DFT results

[BEEF-vdW] ScTiFe4 in F-43m, no. 216 (remark: doubtful; without LO-TO splitting): ω_max(Γ) = 368 1/cm
[PET-MAD-S 1.6+D3(BJ) (machine-learned potential)] ZrSnPtS6 in P3m1, +1.5% shear strain between [11-20] and [1-100] (remark: without LO-TO splitting): ω_max(Γ) = 370 1/cm
[r2SCAN meta-GGA] In2Al2PAs3 in P-4m2, no. 115 (remark: without LO-TO splitting): ω_max(Γ) = 375 1/cm
[HSE06 hybrid DFT] Cr3Si-type Mo3Sn, -0.8% biaxial strain in the (110) plane (remark: without LO-TO splitting): ω_max(Γ) = 259 1/cm
[DFT (PBEsol)] VTi2SiC4 in P3m1, -1.5% uniaxial strain along [11-20], other dimensions held (remark: without LO-TO splitting): ω_max(Γ) = 790 1/cm
[GFN1-xTB (tight binding)] wurtzite SiGe in P63mc, at 4 GPa (remark: without LO-TO splitting): ω_max(Γ) = 362 1/cm [expt.: Si0.5Ge0.5 (diamond-type random alloy, Fd-3m): highest zone-centre phonon 490 cm⁻¹ (film, 300 K, Raman scattering)]
[DFT (PBEsol)] ZnGa2SnN4 in I-42m, no. 121 (remark: without LO-TO splitting): ω_max(Γ) = 653 1/cm
[r2SCAN meta-GGA] Ti2V3C4 in C2/m, no. 12, at 8 GPa (remark: without LO-TO splitting): ω_max(Γ) = 773 1/cm